{"compound": "InVO4", "space_group": "Cmcm", "method": "B3LYP", "bulk elastic modulus [GPa]": 86, "expt.": "bulk modulus = 69 GPa (powder, synchrotron X-ray diffraction in a diamond-anvil cell)"}
{"compound": "NH₄Cl", "space_group": "P-43m", "method": "rVV10", "bulk elastic modulus [GPa]": 29, "expt.": "NH4Cl (solid, Pm-3m): bulk modulus = 19.7 GPa"}
{"compound": "inverse spinel MgFe₂O₄", "space_group": "Imma", "method": "HSEsol", "bulk elastic modulus [GPa]": 196, "expt.": "MgFe2O4 (spinel, Fd-3m): bulk modulus = 170.5 GPa (300 K, powder XRD equation of state)"}
{"compound": "perovskite KCoF₃", "space_group": "Pm-3m", "method": "r²SCAN+U, Reuss's bound at 300 K", "bulk elastic modulus [GPa]": 77, "expt.": "bulk modulus = 78.67 GPa (cubic perovskite, 298 K, adiabatic, from single-crystal elastic constants, ultrasonic pulse)"}